Q: What does WC give for ZnCu (#221) (on the lattice of AuZn)?
A: The elastic constant C44 is 37.09 GPa and the Poisson's ratio (Hill average) is 0.326.
As measured, unstrained ZnCu (B2, Pm-3m) has a C44 of 82 GPa (single crystal, 298 K). As measured, unstrained ZnCu (Pm-3m) has a Poisson's ratio of 0.356 (298 K, adiabatic, Hill average of single-crystal elastic constants, ultrasonic).

Task: estimate the r²SCAN result for In3NAs2 (#119).
Answer: elastic constant C44 38.20 GPa, Poisson's ratio (Hill average) 0.316, Vickers hardness (empirical estimate) 4.726 GPa, longitudinal speed of sound in a polycrystal 4.406 km/s, transverse speed of sound in a polycrystal 2.286 km/s and elastic Debye temperature 266.0 K

Q: What does MACE-MPA-0 (machine-learned potential) give for Mo3Nb (#166)?
A: The elastic constant C44 is 133.0 GPa, the Poisson's ratio (Hill average) is 0.343, the longitudinal speed of sound in a polycrystal is 6.597 km/s, the transverse speed of sound in a polycrystal is 3.225 km/s and the elastic Debye temperature is 425.5 K.

Task: estimate the GGA-PBEsol result for AlMn3Co4 (#229).
Answer: elastic constant C44 163.7 GPa and largest spin moment on one atom 2.563 μB

Q: What does MACE-MPA-0 (machine-learned potential) give for TaTiBa2O6 (#123)?
A: The elastic constant C44 is 88.73 GPa, the Poisson's ratio (Hill average) is 0.251, the longitudinal speed of sound in a polycrystal is 6.017 km/s, the transverse speed of sound in a polycrystal is 3.468 km/s and the elastic Debye temperature is 477.8 K.

Task: estimate the PET-MAD-S 1.6 (machine-learned potential) result for ordered Sc0.5Ga0.5N (#156) (on the lattice of InGaN2).
Answer: elastic constant C44 50.35 GPa, Poisson's ratio (Hill average) 0.293, longitudinal speed of sound in a polycrystal 6.948 km/s, transverse speed of sound in a polycrystal 3.762 km/s and elastic Debye temperature 525.6 K

Task: estimate the SevenNet-l3i5+D3(BJ) (machine-learned potential) result for Hf4S7Se (P3m1).
Answer: elastic constant C44 12.27 GPa and Poisson's ratio (Hill average) 0.250

Task: estimate the PET-OMat-S (machine-learned potential) result for AlB2-type TiB2 (#191).
Answer: elastic constant C44 246.5 GPa, Poisson's ratio (Hill average) 0.126, longitudinal speed of sound in a polycrystal 11.34 km/s, transverse speed of sound in a polycrystal 7.420 km/s and elastic Debye temperature 1183 K
In the lab, TiB2 (P6/mmm) shows a C44 of 250 GPa (hexagonal, single crystal, 298 K), a Poisson's ratio of 0.11 (298 K), a longitudinal speed of sound of 11.4 km/s (polycrystal, 293 K, evaluation of measured elastic moduli), a transverse speed of sound of 7300 m/s (ceramic, about 1% porous, ultrasonic) and a Debye temperature of 807 K (calorimetric, low temperature, acoustic modes only convention, low-temperature heat capacity).

Q: What does SevenNet-0 (machine-learned potential) give for ScLiF4 (#166)?
A: The elastic constant C44 is 34.71 GPa, the Poisson's ratio (Hill average) is 0.312, the longitudinal speed of sound in a polycrystal is 5.472 km/s, the transverse speed of sound in a polycrystal is 2.859 km/s and the elastic Debye temperature is 422.4 K.

Task: estimate the rigid-ion Morse (force field) result for ordered MgSn0.5Si0.5O3 (#146).
Answer: elastic constant C44 51.62 GPa, Poisson's ratio (Hill average) 0.302, longitudinal speed of sound in a polycrystal 7.477 km/s, transverse speed of sound in a polycrystal 3.980 km/s and elastic Debye temperature 608.2 K

Task: estimate the SevenNet-0 (machine-learned potential) result for CuAlO2 (P3m1).
Answer: elastic constant C44 13.40 GPa

Q: What does PET-OMat-S+D3(BJ) (machine-learned potential) give for In2SeS (P63mc)?
A: The elastic constant C44 is 10.06 GPa.

Task: estimate the PET-OMat-S (machine-learned potential) result for Ni6SiTe2 (I4mm).
Answer: elastic constant C44 57.39 GPa, Poisson's ratio (Hill average) 0.335, longitudinal speed of sound in a polycrystal 4.637 km/s, transverse speed of sound in a polycrystal 2.308 km/s and elastic Debye temperature 317.1 K

Q: What does PET-OMat-S (machine-learned potential) give for YLiS2 (#166) (on the lattice of LiScS2)?
A: The elastic constant C44 is 33.70 GPa, the Poisson's ratio (Hill average) is 0.285, the longitudinal speed of sound in a polycrystal is 5.996 km/s, the transverse speed of sound in a polycrystal is 3.285 km/s and the elastic Debye temperature is 416.1 K.

Q: What does MEAM (force field) give for NiFe2Co (#99)?
A: The elastic constant C44 is 91.22 GPa, the Poisson's ratio (Hill average) is 0.342, the longitudinal speed of sound in a polycrystal is 5.760 km/s, the transverse speed of sound in a polycrystal is 2.822 km/s and the elastic Debye temperature is 418.7 K.

Q: What does MACE-MPA-0+D3(BJ) (machine-learned potential) give for wurtzite InN (#186)?
A: The elastic constant C44 is 48.44 GPa, the Poisson's ratio (Hill average) is 0.313, the Vickers hardness (empirical estimate) is 7.752 GPa, the longitudinal speed of sound in a polycrystal is 5.284 km/s, the transverse speed of sound in a polycrystal is 2.755 km/s and the elastic Debye temperature is 365.6 K.
Measurements on it find a nanoindentation hardness of 8.8 GPa (295 K, nanoindentation on the basal faces) and a Debye temperature of 660 K (calorimetric, fit over narrow temperature range, heat capacity Debye fit). Measurements on InN (P63mc) find a C44 of 55 GPa (film, grazing-incidence inelastic x-ray scattering).

Task: estimate the PET-MAD-S 1.6 (machine-learned potential) result for ordered Sn0.375Si0.625 (#156).
Answer: elastic constant C44 28.82 GPa

Q: What does EAM (force field) give for TiWAl6 (P4/mmm) (remark: doubtful: it relaxed to a cell whose proportions differ from the given one's by over 8%)?
A: The elastic constant C44 is 32.22 GPa.

Q: What does MACE-MPA-0 (machine-learned potential) give for MoHf4N5 (#166)?
A: The elastic constant C44 is 139.7 GPa, the Poisson's ratio (Hill average) is 0.319, the longitudinal speed of sound in a polycrystal is 5.737 km/s, the transverse speed of sound in a polycrystal is 2.958 km/s and the elastic Debye temperature is 437.4 K.

Q: What does GGA-PBE give for RuNiAl2 (Fm-3m)?
A: The elastic constant C44 is 114.4 GPa, the Poisson's ratio (Hill average) is 0.297, the longitudinal speed of sound in a polycrystal is 6.534 km/s, the transverse speed of sound in a polycrystal is 3.513 km/s and the elastic Debye temperature is 499.0 K.

Q: What does MACE-MPA-0 (machine-learned potential) give for TaInSr2O6 (#123)?
A: The elastic constant C44 is 54.00 GPa, the Poisson's ratio (Hill average) is 0.285, the longitudinal speed of sound in a polycrystal is 6.089 km/s, the transverse speed of sound in a polycrystal is 3.339 km/s and the elastic Debye temperature is 457.6 K.

Task: estimate the GGA-PBE result for Mo (#229).
Answer: elastic constant C44 102.6 GPa, Poisson's ratio (Hill average) 0.299, longitudinal speed of sound in a polycrystal 6.450 km/s, transverse speed of sound in a polycrystal 3.454 km/s and elastic Debye temperature 458.0 K
In the lab, Mo (Im-3m) shows a C44 of 110 GPa (bcc), a Poisson's ratio of 0.32, a longitudinal speed of sound of 6.45 km/s (ultrasonic), a transverse speed of sound of 3350 m/s, or 3.35 km/s (298 K) and a Debye temperature of 450 K (low-temperature value).

Task: estimate the GGA-PBEsol result for PbZnNi2 (#225).
Answer: elastic constant C44 29.96 GPa, Poisson's ratio (Hill average) 0.428, longitudinal speed of sound in a polycrystal 3.701 km/s, transverse speed of sound in a polycrystal 1.313 km/s and elastic Debye temperature 183.6 K

Task: estimate the PET-OMat-S (machine-learned potential) result for Cu3NiRu (#107).
Answer: elastic constant C44 94.53 GPa, Poisson's ratio (Hill average) 0.350, longitudinal speed of sound in a polycrystal 5.188 km/s, transverse speed of sound in a polycrystal 2.490 km/s and elastic Debye temperature 363.5 K